ordered PbSe₀.₅Te₀.₅ in P3m1 was studied in MACE-MPA-0 (machine-learned potential), where its lowest optical phonon frequency at Γ (imaginary shown as negative) equals 27.47 cm-1.
Within PET-OMat-S (machine-learned potential), ordered W₀.₅Mo₀.₅As₀.₅P₀.₅ in Pmm2 (+4.5% uniaxial deformation along [010]) is found to have an energy difference ΔE with respect to the unstrained lattice of 24.62 meV per atom and an axial stress under uniaxial loading (tensile positive) of 10.74 GPa.
Within DFT-PBE, ordered Ba₀.₅Ca₀.₅RuO₃ in Imm2 (lattice fixed to that of BaSrRu₂O₆) is found to have a mean nearest-neighbour distance of 2.125 Å and an average Ca-site bond length (12 nearest neighbors) of 2.842 Å.
In the lab, unstrained SiO2 (C2221) shows a volume of 15.08 Å³/atom (diffraction). Within non-SCC DFTB (tight binding), orthorhombic tridymite (SiO2) in C2221 (-0.75% biaxial strain in the (001) plane) is found to have a V/N of 13.7 Å³ per atom.